Simulation summary

Al2InGaO6 in R3, no. 146 (uniaxial ε_[11-20] = +1.6%, ε⊥ = 0) was studied in GGA-PBEsol, where its calculated band gap equals 2.91 eV.
ZnBe$_{3}$O$_{4}$ in No. 38 was studied in GW (G₀W₀@PBE), where its calculated band gap equals 5.91 eV.
Within LDA, Ta$_{3}$TiC$_{4}$ in No. 47 is found to have a calculated band gap of 0.00 eV.
Within GW (G₀W₀@PBEsol), AlGaIn2O6 in P-6m2, #187 (pressure: 2 GPa) is found to have a calculated band gap of 3.89 eV.
Within HSE06@PBE, AlInSb$_{2}$ in No. 115 is found to have a calculated band gap of 0.87 eV.
Within HSEsol, Y2ScAsN4 in Pmm2 (at 4 GPa) (remark: doubtful: the step to a band edge, which was taken from another method's bands, may not hold here) is found to have a calculated band gap of 0.54 eV.
SbB$_{3}$N$_{4}$ in No. 6 (on the lattice of AlB3N4) was studied in GFN1-xTB (tight binding), where its calculated band gap equals 0.34 eV.
GaInN$_{2}$ in No. 156 was studied in WC, where its calculated band gap equals 0.15 eV. As measured, In0.5Ga0.5N (alloy, wurtzite, P63mc) has a band gap of 1.75 eV (film, 295 K, optical absorption).
ZnMg$_{3}$O$_{4}$ in No. 221 was studied in HSE06@PBE, where its calculated band gap equals 4.21 eV.
Within HSE, Ba2BiSbO6 in R-3 is found to have a calculated band gap of 2.81 eV.
NbTaAg$_{2}$O$_{6}$ in No. 148 was studied in HSE06@PBE, where its calculated band gap equals 3.52 eV.
Within GGA-PBEsol, CsRbYTlCl6 in F-43m (on the lattice of CsRbScTlCl6) is found to have a calculated band gap of 3.42 eV.
TiPbO$_{3}$ in No. 160 (on the lattice of BaTiO3) was studied in PBE0 (remark: doubtful: the step to a band edge, which was taken from another method's bands, may not hold here), where its calculated band gap equals 4.37 eV.
Ba2PbSnO6 in P4/mmm (+1% biaxial strain in the (001) plane) was studied in LDA, where its calculated band gap equals 0.00 eV.
Within r²SCAN, Na3As-type Rb$_{3}$Sb is found to have a calculated band gap of 0.45 eV. In the lab, Rb3Sb (β, cubic) shows a band gap of 1.0 eV.
Nb$_{3}$Ta$_{2}$CN$_{4}$ in No. 156 was studied in GGA-PBEsol, where its calculated band gap equals 0.00 eV.
Within GGA-PBE, TaHfLi$_{2}$ in No. 25 is found to have a calculated band gap of 0.00 eV.
Within PBE+D3, Al$_{2}$PAs in No. 115 is found to have a calculated band gap of 1.40 eV.
Within r2SCAN+rVV10, In$_{4}$La$_{3}$Cl in No. 140 is found to have a calculated band gap of 0.00 eV.
Within GGA-PBEsol, Al3P2As in Imm2 is found to have a calculated band gap of 1.33 eV.
Within PBE0@PBE, SnSi$_{3}$Ge$_{4}$ in No. 25 (remark: doubtful: the step to a band edge, which was taken from another method's bands, may not hold here) is found to have a calculated band gap of 1.36 eV.
Within GGA-PBEsol, Sn$_{2}$In$_{5}$Ag$_{3}$Au$_{2}$ in No. 8 (+2% biaxial strain in the (001) plane, other dimensions held) is found to have a calculated band gap of 0.00 eV.
Sn2HfZrO6 in R3m (at 6 GPa) was studied in rev-vdW-DF2, where its calculated band gap equals 2.69 eV.
Within LDA, Al$_{7}$InN$_{8}$ in No. 156 is found to have a calculated band gap of 1.52 eV.